Computed values

Cu2O (space group Pn-3m); PBE+U; B_0: 98 GPa; vs expt.: bulk modulus = 105.7 GPa (Cu2O type, 293 K, adiabatic, Hill average from single-crystal elastic constants, ultrasonic pulse)
Ga2AlP2As (space group P3m1, no. 156); GFN1-xTB (tight binding); B_0: 64 GPa
Sr3SeTe2 (space group P-6m2, no. 187); PET-OMat-S (machine-learned potential); B_0: 34 GPa
bcc Ni; MEAM (force field) (remark: doubtful: the cell is unstable against strain in DFT); B_0: 187 GPa; vs expt.: Ni (Fm-3m): bulk modulus = 186 GPa (300 K)
ordered Ta0.5Nb0.5P (space group C2, no. 5); PET-MAD-S 1.6+D3(BJ) (machine-learned potential); B_0: 172 GPa
PtS2 (space group Pa-3, no. 205); PBE+D3(BJ); B_0: 148 GPa
ordered AgAl0.25Ga0.75O2 (space group P-3m1, no. 164); MACE-MPA-0 (machine-learned potential); B_0: 143 GPa
β-LiPb (space group Pm-3m); DFT-PBEsol; B_0: 37 GPa
PtTiSi2 (space group Pmn2_1, no. 31); PET-OMat-S (machine-learned potential); B_0: 146 GPa
Al (space group Fm-3m); SevenNet-0 (machine-learned potential); B_0: 81 GPa; vs expt.: bulk modulus = 70 GPa (approximate)
Ga3NPAs (space group P3m1, no. 156); PET-OMAD-S (machine-learned potential); B_0: 88 GPa
Ti6BC3 (space group Amm2, no. 38); PET-OMat-S (machine-learned potential); B_0: 189 GPa
InAl2P2As (space group I-4m2, no. 119); GFN1-xTB (tight binding); B_0: 69 GPa
SrMg2Bi2 (space group P-3m1, no. 164); DFT (LDA); B_0: 40 GPa
rock salt NbN; PW91; B_0: 309 GPa; vs expt.: bulk modulus = 348 GPa
NiSi2 (space group Fm-3m); DFT (r2SCAN); B_0: 164 GPa